| Formula | Symmetry | System | Method | Remark | Result | experimental value |
|---|---|---|---|---|---|---|
| Ga2In4AsSb5 | Pmm2 | - | PBEsol | without LO-TO splitting | ω_max(Γ) 230 1/cm | - |
| Ga4In3P3Sb4 | #160 | - | BEEF-vdW | - | theoretical band-gap energy 0.00 eV | - |
| C2H2Cl4 | #14 | - | SevenNet-0+D3(BJ) (machine-learned potential) | - | mean atomic volume 17.5 Å³/atom | volume = 18.25 Å³/atom (150 K, diffraction) |
| KRbH2I4 | #97 | I422 ordering, 33% unlike pairs | r2SCAN | - | ΔE relative to the I422 ordered structure (100% unlike pairs) -1.090 meV per atom | - |
| GaAlNp | #191 | under biaxial strain of +1.2% in the (0001) plane | optB86b-vdW | - | DOS near EF (about ±0.4 eV) 1.554 states/eV per atom; degree of spin polarisation around EF 33.24 %; max. atomic spin moment ms 3.614 Bohr magnetons | - |
| BiSnCu | #166 | - | HLE17 | doubtful | DOS near EF (about ±0.2 eV) 0.372 states/eV per atom | - |
| rock-salt InSb | #225 | P = 1 GPa | r2SCAN | - | theoretical band-gap energy 0.00 eV | InSb (cubic, F-43m) at ambient pressure: band gap = 0.18 eV (300 K) |
| Ru2LaLiO6 | #123 | - | SCAN | - | DOS near EF (about ±0.2 eV) 0.639 states/eV per atom | - |